DFT results

AlCu$_2$Ag$_2$ (#160), +1.2% uniaxial strain along [0001] by GGA-PBE -> volume 15.3 Å³ per atom
InNaO (P4/mmm), +2.4% biaxial strain in the (001) plane, other dimensions held by GGA-PBEsol -> density of states within about 0.2 eV of the Fermi level 0.227 states/eV per atom, mean Fermi velocity 5.324 10⁵ m/s, energy relative to the unstrained cell 5.288 meV/atom, mean in-plane stress, positive in tension 2.077 GPa
ZrO$_2$ (#137), -1% biaxial strain in the (110) plane by GW (G0W0 from PBE) -> calculated smallest direct gap 5.558 eV [lab value: ZrO2 (tetragonal, P42/nmc): smallest direct gap 5.87 eV (film, nanostructure, 5 nm layers in Al2O3 nanolaminate, Al2O3 absorption subtracted, optical transmission and reflection)]
cubic MnCsF$_3$ by PET-OMat-S (machine-learned potential) -> shear modulus (Hill average) 28.81 GPa, Young's modulus (Hill average) 74.04 GPa, Poisson's ratio (Hill average) 0.285, longitudinal speed of sound in a polycrystal 4.476 km/s, transverse speed of sound in a polycrystal 2.454 km/s, elastic Debye temperature 316.8 K
Al$_8$Cu$_3$Co (#5), +1.5% biaxial strain in the (001) plane by GGA-PBE -> density of states within about 0.4 eV of the Fermi level 0.397 states/eV per atom
Bi$_6$AuGa$_3$In$_2$ (#156) by PET-OMAD-S (machine-learned potential) -> energy of formation 0.12 eV per atom
Si5CGe4 (R3m) by r²SCAN -> density of states within about 0.2 eV of the Fermi level 0.053 states/eV per atom
PbHgTe2 (R-3m) by GGA-PBE -> volume 31.9 Å³ per atom
Pb8S3Se5 (Pm), -0.8% biaxial strain in the (001) plane by optB88-vdW (remark: doubtful) -> mean electron mass 0.14 electron masses
RbPbI2Br (Pmmm), started as Pmmm by LDA -> calculated band gap 2.01 eV
Ti$_7$HfN$_8$ (#10) by GFN1-xTB (tight binding) -> shear modulus (Hill average) 107.9 GPa, Young's modulus (Hill average) 279.3 GPa
Al$_2$LuYO$_6$ (#121) by MACE-MPA-0+D3(BJ) (machine-learned potential) -> energy of formation -3.53 eV per atom
NbWSrKO$_6$ (#216), on the lattice of KCaWNbO6 by r²SCAN -> mean distance to the nearest neighbour 2.135 Å, mean distance from the Sr site to its 12 nearest neighbours 2.806 Å
Si$_2$C$_3$ (#119), +1.2% uniaxial strain along [001] by r²SCAN -> mean electron mass 0.36 electron masses
CdNi2O4 (Fd-3m), no spin by r²SCAN (remark: doubtful) -> density of states within about 0.4 eV of the Fermi level 0.798 states/eV per atom
Cs2HgPBr6 (P4/mmm) by WC (remark: doubtful: it includes the strain energy of another functional's geometry) -> energy of formation -1.19 eV per atom
MgZn2O3 (P3m1) by HSE06@PBE -> calculated smallest direct gap 3.000 eV [lab value: MgZn2O3 (alloy, P63mc): band gap 3.99 eV (film, optical transmission)]
TiNbC2 (R-3m) by GGA-PBE -> volume 10.7 Å³ per atom
Ir$_3$LaB$_2$ (#191) by MACE-MPA-0 (machine-learned potential) -> volume 14.1 Å³ per atom [lab value: volume 13.82 Å³/atom (diffraction)]
Na (#12) by GGA-PBEsol -> calculated band gap 0.00 eV [lab value: Na (phase not stated): band gap 0 eV (a metal, no gap)]
AgCo$_6$ (#164) by GGA-PBEsol -> density of states within about 0.4 eV of the Fermi level 0.909 states/eV per atom, spin polarisation near the Fermi level -53.05 %, largest spin moment on one atom 1.676 μB
VAlC$_2$ (#156), -1% uniaxial strain along [0001] by GGA-PBEsol -> lattice constant a 3.354 Å, lattice constant c 12.79 Å, density 4.077 g/cm³, mean distance to the nearest neighbour 1.963 Å, shortest distance from C to its first shell of neighbours 1.889 Å, longest distance from C to its first shell of neighbours 2.138 Å
ZnC$_2$Se$_2$ (#7) by RPBE (remark: doubtful: it includes the strain energy of another functional's geometry) -> energy of formation 0.94 eV per atom
Pb3S2Te (I4/mmm) by HSE03 -> calculated band gap 0.28 eV